Computed values

HSE06 predicts that MgAl2SiN4 in Pc has a theoretical VBM–CBM gap of 5.45 eV. r2SCAN predicts that Bi4Nb10O36TcTe in P-1 has a density of 6.41 g/cm^3, an E_hull (compound itself excluded from the hull) of 22 meV/atom and a cohesive energy of 5.93 eV atom⁻¹. r2SCAN+U gives MoNi2O6 in P321 a net spin moment of 0.22 μB per atom. r2SCAN gives Co2N3W in Cmc2_1 a largest local moment of 2.00 μB, a magnetisation μ_0M of 0.35 T, a magnitude of the spin polarisation P at the Fermi energy of 9 % and an energetic preference for ferromagnetism over the lowest-lying alternative ordering of -29 meV per magnetic atom. r2SCAN gives Al3Ga5GeO14 in Cm a density of 5.12 g/cm^3. a learned potential, on a structure that the potential relaxed and DFT didn't gives O3SbTl in R3 a mean atomic volume of the structure optimised with a machine-learned potential and not with DFT of 14.75 A^3/atom, a MLFF formation energy E_form of the MLFF-optimised structure without DFT re-optimisation of -1.403 eV atom⁻¹ and a machine-learned force field energy above the hull of competing phases (MLFF-optimised geometry, not optimised by DFT) of 22 meV/atom. When O3SbTl (P6322) is measured, the volume is 17.40 Å³/atom (diffraction). the study of adsorption in HSE06+D4 (starting from r2SCAN's structures) predicts that a (001) slab of GdHfKO4 in P-42_1m has a HSE06-D4 adsorption energy of H2O of -0.93 eV. r2SCAN predicts that Bi2CdO4 in I4/mmm has a ΔE_f of -1.18 eV atom⁻¹. r2SCAN predicts that LaCo3Pt2 in P6/mmm has a mean atomic volume of 16.8 A^3/atom. r2SCAN predicts that AgAlO5Y2 in P-6m2 has a conduction-band density of states effective mass of 0.75 m_0, a m*_DOS,h of 12.02 m_0, a minimum CB to CB+1 separation ΔE_min around the CBM of 1.16 eV, an electron effective mass in the lightest direction of 0.64 m_0, an effective electron mass m_n* in the direction of largest mass of 0.93 m_0 and a splitting between the spin-up and spin-down conduction band minima of 0.00 eV. r2SCAN predicts that C3Ta2W in P6_3/mmc has a ΔE_f of -0.41 eV atom⁻¹. HSE06 gives MgMo2O6 in P42/mnm a theoretical smallest direct gap of 2.46 eV. r2SCAN gives the (110) surface of Fe2PdCu in P4mm an electron work function of 4.58 eV. r2SCAN predicts that Li4Ta4O9 in P-31m has a mean atomic volume of 10.0 A^3/atom. r2SCAN predicts that Hf3TiWC4 in Cm has a density of 11.85 g/cm^3, an E_hull (compound itself excluded from the hull) of 161 meV/atom, a cohesive energy of 7.69 eV atom⁻¹ and a D(E_F) of 0.36 per eV per atom. r2SCAN+rVV10 gives Th2GeC in R-3m a modulus of rigidity (G) of 44 GPa and a Young's modulus of 117 GPa. r2SCAN predicts that Ni3Pt9ScTi3 in P4/mmm has a ΔE_f of -0.89 eV atom⁻¹. r2SCAN+rVV10 gives BaSr4Te5 in I4/mmm a bulk modulus B of 36 GPa. r2SCAN predicts that Ni2SbZr in Fm-3m has a mean atomic volume of 15.4 A^3/atom. HSE06 predicts that BeF4Mg in Cmcm has a theoretical VBM–CBM gap of 9.64 eV. r2SCAN+rVV10 predicts that Ba2PdGeSi2 in Pmm2 has a ΔE_f of -0.67 eV atom⁻¹. r2SCAN predicts that O5SiSr3 in I4/mcm has a high-frequency dielectric constant ε_∞ (r2SCAN) of 3.26. LDA predicts that CoRhGe2 in Pmn21 has a bulk modulus B of 184 GPa. HSE06 gives As4Cs3NbZr in P2_12_12_1 a theoretical smallest direct gap of 0.94 eV. HSE06 predicts that Lu4N5Sc in I4/m has a theoretical VBM–CBM gap of 0.87 eV. r2SCAN predicts that a (131) slab of AlB2Co2 in Cmmm has an electron work function of 4.84 eV. r2SCAN predicts that a (101) slab of AlNiSc in Imma (ISPIN = 1) has a surface energy γ of 1.73 J m⁻². r2SCAN gives BeSi3Zr3 in Cmcm a theoretical VBM–CBM gap of 0.00 eV. band alignment in G0W0 (on r2SCAN's bands) predicts that a (010) slab of CSi in Pbam (against: water) has an ionization energy (G0W0) of 6.75 eV, an electron affinity χ at the G_0W_0 level of 3.16 eV, a CBM energy above the H⁺/H₂ redox level at pH 7 (G₀W₀) of 0.87 eV, an OER overpotential χ(O₂) supplied by the G₀W₀ valence band edge at pH 7 of 1.49 eV and a G₀W₀ minimum band-edge margin for overall water splitting at neutral pH on the lowest-energy surface of 0.87 eV. Experimentally, CSi (4H, P63mc) has an electron affinity of 3.17 eV. Experimentally, CSi (phase not stated) has an ionisation energy of 6.5 eV (approximate value). r2SCAN gives the (010) surface of BaCaZn in Cmcm (remark: on (010), with the saddle 0.65 eV below the gas) a dissociative adsorption barrier of gas-phase N2 (r2SCAN) of 0.00 eV. r2SCAN gives B4Sn2Zr3 in P-3m1 a density of 7.03 g/cm^3, an E_hull (compound itself excluded from the hull) of 99 meV/atom, a cohesive energy of 6.13 eV atom⁻¹ and a D(E_F) of 0.19 per eV per atom. r2SCAN gives K2Zn3H8 in P21/c a high-frequency dielectric constant ε_∞ (r2SCAN) of 3.06.